First-principles data

| Compound | Space group | System | Method | Remark | Result | measured |
|---|---|---|---|---|---|---|
| Zn3N2 | R-3c | - | DFT-HSE06 | - | computed band gap 0.98 eV | Zn3N2 (anti-bixbyite, Ia-3): optical gap 1.49 eV (direct; sputtered polycrystalline film with about 5 at.% oxygen, Tauc plot) |
| monoclinic Mg2SnO4 | No. 12 | - | MVS | - | hole mass (harmonic mean over directions) 2.515 m_e | - |
| trigonal Ge2HgS2Te | No. 164 | - | DFT-HSE06 | doubtful: it includes the strain energy of another functional's geometry | formation energy -0.02 eV/atom | - |
| rhombohedral InGa3As3Sb | No. 160 | - | r2SCAN-L | - | computed band gap 0.00 eV | - |
| Cu3ZnAl2 | Cmmm | - | DFT-r2SCAN | - | density of states within about 0.4 eV of the Fermi level 0.168 states/eV per atom; energy relative to the Imma order -0.150 meV/atom | - |
| hexagonal Mo3WSe8 | No. 187 | - | HSE06+D3(BJ) | doubtful: it includes the strain energy of another functional's geometry | formation energy -0.70 eV/atom | - |
| tetragonal Ta4RhNi | No. 97 | - | MACE-MPA-0 (machine-learned potential) | without LO-TO splitting | highest zone-center phonon frequency 244 cm-1 | - |
| monoclinic Pb4SSe2Te | No. 12 | biaxially strained by +1.5% in the (001) plane | DFT-r2SCAN | - | energy relative to the unstrained cell 3.813 meV/atom; mean in-plane stress, positive in tension 1.361 GPa | - |
| rhombohedral CaPS3 | No. 148 | - | MS0 | doubtful: it includes the strain energy of another functional's geometry | formation energy -1.16 eV/atom | - |
| monoclinic TeSeO4 | No. 5 | - | MACE-MPA-0+D3(BJ) (machine-learned potential) | - | highest zone-centre vibration of the computed cell 761.0 cm⁻¹; energy relative to the Pmmn order -14.01 meV/atom | - |
| orthorhombic Sc4CoNi3 | No. 25 | - | DFT-PBEsol | - | lattice constant a 3.326 Å; lattice constant b 4.072 Å; lattice constant c 9.341 Å; density 5.445 g/cm³; mean distance to the nearest neighbour 2.543 Å | - |
| trigonal Cd2Be4Se3Te3 | No. 156 | +2.4% equibiaxial strain in (0001), other strain components zero | CAM-B3LYP | - | computed smallest direct gap 4.010 eV | - |
| monoclinic HfWO5 | No. 6 | biaxially strained by -1% in the (001) plane | DFT-PBEsol | - | computed smallest direct gap 1.629 eV | - |
| monoclinic KNaNb2O6 | No. 8 | - | DFT (LDA) | doubtful | computed smallest direct gap 1.678 eV | - |
| tetragonal LaVO4 | No. 141 | - | rSCAN | doubtful | hole mass (harmonic mean over directions) 1.546 m_e | - |
| tetragonal CdMg3Se4 | No. 121 | - | MACE-MPA-0 (machine-learned potential) | - | formation energy -1.10 eV/atom | - |
| Sn2GeSeTe2 | P3m1 | - | DFT-r2SCAN | - | mean electron effective mass 0.30 m_e | - |
| tetragonal Zr4MoN4 | No. 87 | - | r2SCAN+rVV10 | - | density of states within about 0.2 eV of the Fermi level 0.205 states/eV per atom | - |
| rhombohedral Sc8Se3 | No. 166 | - | r2SCAN+rVV10 | - | density of states within about 0.4 eV of the Fermi level 1.052 states/eV per atom | - |
| Hf2Ti2N | Cmmm | - | DFT-r2SCAN | - | elastic Debye temperature 298.8 K | - |
| hexagonal Mg2Ag3Cd3 | No. 187 | [1-100] axis strained uniaxially by -0.8% | DFT-r2SCAN | - | computed band gap 0.00 eV | - |
| tetragonal Li8Si | No. 139 | - | PET-OMAD-S (machine-learned potential) | - | lowest optical phonon at the zone centre (negative if imaginary) 115.8 cm⁻¹ | - |
| triclinic C6H8I4Hg2N2 | No. 2 | at 4 GPa | HSE06+D3 | - | volume 14.7 Å³/atom | - |
| 2H-WS2 | No. 194 | applied [1-100]–[0001] shear of +1.2% | DD-r2SCANH | - | computed band gap 1.66 eV | WS2 (layered van der Waals crystal, P63/mmc): band gap 1.4 eV (300 K, ionic liquid-gated ambipolar transistor transfer curves) |